Calculated properties

Sn4SSe7 (space group P3m1, #156) | rev-vdW-DF2 | cell volume per atom: 25.8 A^3/atom
Mo2WO9 (space group P-3m1, #164), 2.5 GPa | HSE06 | theoretical energy gap: 1.09 eV
B5P3As2 (space group R3m) | GFN1-xTB (tight binding) | electron effective mass: 0.45 m_e
Mo2SSe3 (space group P3m1, #156), -1% biaxial strain parallel to (0001) | PBE+D3(BJ) | hole effective mass m_h* harmonically averaged over directions: 0.971 m_e | strain energy: 2.849 meV/atom | mean in-plane stress σ_∥ (positive = tensile): -2.355 GPa
C54 TiSi2 (space group Fddd, #70) | PBEsol | unit-cell parameter a: 4.762 angstrom | lattice parameter b: 8.182 angstrom | cell parameter along the c axis: 8.498 angstrom | volumetric mass density: 4.174 g/cm3 | mean nearest-neighbour (NN) spacing: 2.523 angstrom | min. Ti–1NN distance: 2.535 angstrom; vs lab value: a = 4.8, b = 8.27, c = 8.55 Å (quoted from Rosenkranz and Frommeyer, on the paper's own axes), density 4150 kg/m³ (orthorhombic)
marcasite FeS2 | r2SCAN (remark: without LO-TO splitting) | highest-frequency Γ mode without LO–TO splitting: 457 cm⁻¹; vs lab value: highest zone-centre phonon 455 cm⁻¹ (Raman scattering)
MgSiO3 (space group R3c) | rigid-ion Morse (force field) | lowest zone-centre optic mode frequency (negative when imaginary): 200.6 cm⁻¹
MnV2P4O14 (space group P-1) | PBE+U | net magnetization: 0.43 Bohr magnetons per atom
KScHf2O6 (space group Amm2, #38) | PBEsol | cell volume per atom: 13.5 A^3/atom
IrCo3 (space group Pmm2) | PBE | N(E) within ~0.2 eV of E_F: 1.137 states/eV per atom | Fermi velocity averaged over the Fermi surface: 2.688 10⁵ m/s | spin polarisation in the vicinity of the Fermi level: -6.86 % | max. atomic spin moment m_s: 1.753 μB
NaCrSe2 (space group R-3m, #166), under +1.5% shear between [0001] and [1-100] | PET-OMat-S (machine-learned potential) (remark: without LO-TO splitting) | highest-frequency Γ mode without LO–TO splitting: 255 cm⁻¹
3C-Ag | r2SCAN | N(E) within ~0.2 eV of E_F: 0.251 states/eV per atom | Fermi velocity averaged over the Fermi surface: 14.92 10⁵ m/s
HfZrS4 (space group P-3m1, #164), -0.8% axial strain in the [1-100] direction | PET-OMat-S+D3(BJ) (machine-learned potential) | cell volume per atom: 21.5 A^3/atom
KLiH2S2 (space group P-4m2, #115), 8 GPa | PET-OMat-S (machine-learned potential) | cell volume per atom: 15.0 A^3/atom
AgCuNiSn (space group F-43m, #216) | MACE-MPA-0 (machine-learned potential) | cell volume per atom: 15.6 A^3/atom
YGe2SbTe5 (space group P3m1, #156), -0.75% biaxial strain parallel to (0001) | rev-vdW-DF2 | strain along the (0001) plane normal: 0.570 %
YbScSi2 (space group Amm2, #38), +1.5% biaxial strain parallel to (100) | PBEsol (remark: doubtful: the average over energy may be far from the value at the Fermi level itself, and can even change the other way) | N(E) within ~0.2 eV of E_F: 1.187 states/eV per atom | Fermi velocity averaged over the Fermi surface: 1.862 10⁵ m/s
TiCrCo2Sb2 (space group R3m) | PBEsol | unit-cell parameter a: 4.092 angstrom | cell parameter along the c axis: 20.00 angstrom | volumetric mass density: 7.925 g/cm3 | mean nearest-neighbour (NN) spacing: 2.477 angstrom | min. Cr–1NN distance: 2.477 angstrom | d_max from Cr to its first coordination shell: 2.522 angstrom
K3Cu3As2 (space group R-3m, #166) | r2SCAN | unit-cell parameter a: 5.744 angstrom | cell parameter along the c axis: 20.54 angstrom | volumetric mass density: 3.887 g/cm3 | mean nearest-neighbour (NN) spacing: 2.752 angstrom | min. K–1NN distance: 3.322 angstrom | d_max from K to its first coordination shell: 3.803 angstrom
V4TlMn3O12 (space group Im-3) | PBE+U | net magnetization: 0.90 Bohr magnetons per atom
Sc4Mn3Ga16 (space group P4/mmm, #123) | PBE | max. atomic spin moment m_s: 2.240 μB
RbInZr2O6 (space group I-42m, #121), 4 GPa | HSE06@PBE | theoretical minimum direct energy gap: 3.264 eV
AlVAs2I2 (space group Amm2), -3% uniaxial strain along [100] | LDA | net magnetization: 0.00 Bohr magnetons per atom
SnSi5C4Ge2 (space group P3m1, #156) | PET-OMat-S (machine-learned potential) | G_VRH: 61.79 GPa | E_VRH: 158.2 GPa | elastic tensor component C11: 189.6 GPa | elastic tensor component C12: 61.60 GPa | elastic tensor component C13: 83.00 GPa | elastic tensor component C33: 267.3 GPa